Calculated properties

Formula & Space group & System & expt. & Method & Remark & Result \\
\hline
Hf2CCd & R3m & in the unit cell of Hf2CSn & - & HSE06 hybrid DFT & - & DOS within ~0.2 eV of E_F 0.441 states/eV per atom; mean Fermi speed 4.708 10⁵ m/s \\
IrRhIn2 & P4/mmm & - & - & optB86b-vdW & - & DOS within ~0.2 eV of E_F 0.445 states/eV per atom; mean Fermi speed 4.804 10⁵ m/s \\
AuSnSb & P3m1 & - & - & r2SCAN+SOC & - & DOS within ~0.2 eV of E_F 0.424 states/eV per atom; mean Fermi speed 10.93 10⁵ m/s \\
HfZrSnTe6 & P312 & - & - & rVV10 & - & DOS within ~0.2 eV of E_F 0.716 states/eV per atom; isotropic shear modulus μ (Hill approximation) 12.74 GPa; modulus of elasticity (Hill average) 33.60 GPa; C11 56.50 GPa; C12 24.23 GPa; C13 20.05 GPa \\
MgScZnPt & P4mm & - & - & DFT-LDA & - & DOS within ~0.2 eV of E_F 0.525 states/eV per atom \\
dicopper tin trisulfide & Imm2 & - & - & r2SCAN-L & - & DOS within ~0.2 eV of E_F 0.055 states/eV per atom \\
ordered LaGe0.5Si0.5 & Pmc2_1 & - & - & vdW-DF3-opt2 & - & DOS within ~0.2 eV of E_F 0.850 states/eV per atom \\
HfSnTe4 & C2/m & - & - & rVV10 & doubtful & DOS within ~0.2 eV of E_F 0.561 states/eV per atom \\
LaRu2Si2N & I4/mmm & -1.5% [110] uniaxial strain & - & DFT (PBEsol) & - & DOS within ~0.2 eV of E_F 0.317 states/eV per atom; elastic strain energy 2.060 meV per atom; uniaxial stress σ (positive in tension) -2.933 GPa \\
Hf3MoCN3 & Pm-3m & - & - & DFT (PBEsol) & - & DOS within ~0.2 eV of E_F 0.460 states/eV per atom; spin polarization ratio near the Fermi energy 10.60 %; isotropic shear modulus μ (Hill approximation) 164.4 GPa; modulus of elasticity (Hill average) 413.6 GPa; C11 586.8 GPa; C12 133.6 GPa \\
antiperovskite tetracobalt nitride & - & - & Co4N (Pm-3m): ordered moment = 1.43 μB (film, for Co, 300 K, XMCD) & r2SCAN+rVV10 & - & DOS within ~0.2 eV of E_F 0.970 states/eV per atom; spin polarization ratio near the Fermi energy -79.56 %; largest local spin magnetic moment μ_spin 2.098 Bohr magnetons \\
dinickel boride & I4/mcm & - & - & r2SCAN meta-GGA & - & DOS within ~0.2 eV of E_F 0.579 states/eV per atom \\
MgAuCuSn & F-43m & in the unit cell of MgNiCuSn & - & HSE03 & - & DOS within ~0.2 eV of E_F 0.185 states/eV per atom; mean Fermi speed 10.82 10⁵ m/s \\
HfSnS3Se & Pm & in the unit cell of TiSnS3Se & - & DFT-LDA & - & DOS within ~0.2 eV of E_F 0.198 states/eV per atom \\
NiAs-type PtSn & P63/mmc & - & - & revTPSS & - & DOS within ~0.2 eV of E_F 0.359 states/eV per atom; mean Fermi speed 9.999 10⁵ m/s \\
W4AlC2As & P-6m2 & - & - & rVV10 & - & DOS within ~0.2 eV of E_F 0.593 states/eV per atom \\